First-principles data

crystal & symmetry & system & method & result & experiment \\
\hline
InN & - & -1.5% axial strain in the [0001] direction & LAK & ΔE vs. the undeformed cell 1.742 meV/atom; longitudinal stress in uniaxial tension (+) or compression (−) -2.265 GPa & - \\
delafossite AlAgO$_{2}$ & R$\bar{3}$m & - & DFT-PBEsol & cell volume per atom 11 Å³ per atom & AlAgO2 (P63/mmc): volume = 11.09 Å³/atom (diffraction) \\
1T-NbSe$_{2}$ & P$\bar{3}$m1 & - & rev-vdW-DF2 & lowest Γ-point phonon frequency excluding acoustic modes (imaginary reported as negative) 144.4 cm⁻¹ & - \\
MoNbSe$_{4}$ & P$\bar{6}$m2 & - & rSCAN & calculated energy band gap 0.0 eV & - \\
MoTiTaP$_{3}$ & P3m1 & - & PET-OMat-S (machine-learned potential) & compression modulus 173 GPa & - \\
ScGe$_{2}$BiSe$_{5}$ & P3m1 & - & rev-vdW-DF2 & formation enthalpy -0.6 eV/atom & - \\
AlCd$_{3}$Ni$_{3}$As & Pmm2 & - & DFT-PBE & cell volume per atom 16 Å³ per atom & - \\
SnSrSe$_{2}$Te & - & sheet & LDA (VWN) & D(E) averaged from about 0.2 eV below to about 0.2 eV above E$_{F}$ 0.962 states/eV per atom & - \\